Computed values

HfRhPdZn (I-4m2), on the lattice of HfRhNiZn | r2SCAN | resistivity from phonons at 300 K (in the basal plane): 32.35 μΩ cm | resistivity from phonons at 300 K (along c): 3.958 μΩ cm | electron-phonon coupling constant λ: 0.200 | electrons' mean free path at 300 K: 14.66 nm
Ba2Bi3 (Immm), +2% biaxial strain in the (001) plane, other dimensions held | HSE06 | density of states within about 0.2 eV of the Fermi level: 0.380 states/eV per atom | energy relative to the unstrained cell: 8.678 meV/atom | mean in-plane stress, positive in tension: 1.680 GPa
Al5P2As2Sb (I-4m2), keeping the Ga5P2As2Sb lattice | B3LYP | theoretical band gap: 2.19 eV
Zn3Te2Se (Immm) | vdW-DF2 | theoretical band gap: 0.00 eV
Li6OTe2 (P-3m1) | PBEsol | mean electron effective mass: 0.61 electron masses
BeCdGe2P4 (I-4) | PBEsol (remark: doubtful) | static dielectric constant: 13.7
Lu3CuO6 (P-1), +3% uniaxial strain along [100], other dimensions held | HSE06 | theoretical smallest direct gap: 2.439 eV | energy relative to the unstrained cell: 8.389 meV/atom | uniaxial stress, positive in tension: 7.056 GPa
Sr3TaVO8 (R3m) | PBEsol (remark: doubtful) | hole mass (harmonic mean over directions): 2.407 m_e
AgAlCOCl4 (P-1) | LDA | formation energy: -1.12 eV per atom
RhPtCuAl (Pmmm) | SCAN (remark: doubtful: it includes the strain energy of another functional's geometry) | formation energy: -0.74 eV per atom
SnZn3SSe3 (Pmm2) | PBEsol | lowest optical phonon at the zone centre (negative if imaginary): 11.34 cm⁻¹
Al2In2PAsSb2 (Cm) | r2SCAN+SOC | volume: 28.0 Å³ per atom
ScMg3AlO6 (R3m) | HSE06 (remark: doubtful: it includes the strain energy of another functional's geometry) | formation energy: -3.06 eV per atom
CdY3N (Pmmm) | LDA (remark: without LO-TO splitting) | highest zone-center phonon frequency: 438 cm⁻¹
CaCd2As2 (I4/mmm) | PBEsol | theoretical band gap: 0.00 eV
Ta2Os (P-3m1) | PBEsol | bulk modulus: 279 GPa
MgZrN2 (I4_1/amd), -3% (001) biaxial strain, out-of-plane dimension fixed | r2SCAN | energy relative to the unstrained cell: 39.92 meV/atom | mean in-plane stress, positive in tension: -19.93 GPa
tetragonal KN3 (I4/mcm), -3% uniaxial strain along [100] | MS1 | energy relative to the unstrained cell: 2.307 meV/atom | uniaxial stress, positive in tension: -1.181 GPa
Cd2ZnS2Te (P3m1) | r2SCAN (remark: doubtful: the gap is so narrow that the bands may be crossed or inverted) | theoretical smallest direct gap: 0.099 eV
vanadium tetraphosphide (C2/c) | LDA | theoretical band gap: 0.00 eV
Mg3HgSe4 (R-3m) | r2SCAN | volume: 21.4 Å³ per atom
Al3GaP2As2 (Pmm2) | PBEsol | bulk modulus: 79 GPa
TiAlSe (P4/nmm) | HSE06 (remark: without LO-TO splitting) | highest zone-center phonon frequency: 434 cm⁻¹
MgYCu2 (P63/mmc) | MS-B86bl | volume: 18.7 Å³ per atom
alpha′-Ag3In | r2SCAN | resistivity at 300 K: 5.8 μΩ cm
CaCdZn2S4 (Amm2), uniaxial strain ε = +1.5% along [100] | r2SCAN | static dielectric constant: 8.6
GeSiC (P3m1), at 9 GPa | r2SCAN | volume: 13.2 Å³ per atom
rhombohedral bismuth telluride (R-3m), uniaxial strain ε = -1.2% along [1-100] | PET-OMat-S+D3(BJ) (machine-learned potential) | volume: 33.7 Å³ per atom [expt.: unstrained Bi2Te3 (R-3m): volume 33.87 Å³/atom (diffraction)]
ScPd2Al3 (P6/mmm) | PET-OMat-S (machine-learned potential) | formation energy: -0.76 eV per atom
Li2SrSiS4 (I-42m) | r2SCAN | lowest optical phonon at the zone centre (negative if imaginary): 112.8 cm⁻¹ | mean electronic relative permittivity: 4.301 | long-wavelength refractive index (mean over directions): 2.074 | birefringence (extraordinary less ordinary index): 0.000
aluminum (P6/mmm) | MS2 | theoretical band gap: 0.00 eV [expt.: Al (phase not stated): band gap 0 eV (a metal, no gap)]
PdGa5 (P-62m) | BEEF-vdW (remark: doubtful) | density of states within about 0.2 eV of the Fermi level: 0.360 states/eV per atom